First-principles data

PdSb₂ [Fm3̄m] / SevenNet-l3i5 (machine-learned potential) (remark: without LO-TO splitting) / highest phonon wavenumber at q = 0 (without LO–TO splitting): 43 cm-1
K₂ThBr₆ [P3̄1m] / r2SCAN+D3(BJ) (remark: without LO-TO splitting) / highest phonon wavenumber at q = 0 (without LO–TO splitting): 177 cm-1
TiZr₂Zn₃ [P4/mmm] / DFT-PBEsol (remark: without LO-TO splitting) / highest phonon wavenumber at q = 0 (without LO–TO splitting): 234 cm-1
Li₂AuAs [Cmcm] / PET-MAD-S 1.6 (machine-learned potential) (remark: without LO-TO splitting) / highest phonon wavenumber at q = 0 (without LO–TO splitting): 368 cm-1
NiAlGe [F4̄3m], ε_[110] = +1.6%, uniaxial / SevenNet-l3i5 (machine-learned potential) (remark: without LO-TO splitting) / highest phonon wavenumber at q = 0 (without LO–TO splitting): 279 cm-1
GaAlNP [P3m1], pressure: 3 GPa / DFT-PBEsol (remark: without LO-TO splitting) / highest phonon wavenumber at q = 0 (without LO–TO splitting): 679 cm-1
TiRuCu₂ [P4/mmm] / DFT-PBEsol (remark: without LO-TO splitting) / highest phonon wavenumber at q = 0 (without LO–TO splitting): 265 cm-1
TiGeO₄ [I4̄m2] / DFT-HSE06 (remark: without LO-TO splitting) / highest phonon wavenumber at q = 0 (without LO–TO splitting): 769 cm-1
zinc-blende InSb [F-43m], +2.4% uniaxial strain along [001] / DFT-PBEsol (remark: without LO-TO splitting) / highest phonon wavenumber at q = 0 (without LO–TO splitting): 172 cm-1 [expt.: unstrained InSb (F-43m): highest zone-centre phonon = 184.8 cm⁻¹]
YSc₂InN [P4/mmm], ε_[110] = +1.5%, uniaxial / PET-OMAD-S (machine-learned potential) (remark: without LO-TO splitting) / highest phonon wavenumber at q = 0 (without LO–TO splitting): 481 cm-1
Ca2GeO4 [Pbam] / SevenNet-0 (machine-learned potential) (remark: without LO-TO splitting) / highest phonon wavenumber at q = 0 (without LO–TO splitting): 650 cm-1
RaAlInTe₄ [I222], uniaxial strain ∥ [100]: +2.4%, transverse dimensions constant / DFT-HSE06 (remark: without LO-TO splitting) / highest phonon wavenumber at q = 0 (without LO–TO splitting): 311 cm-1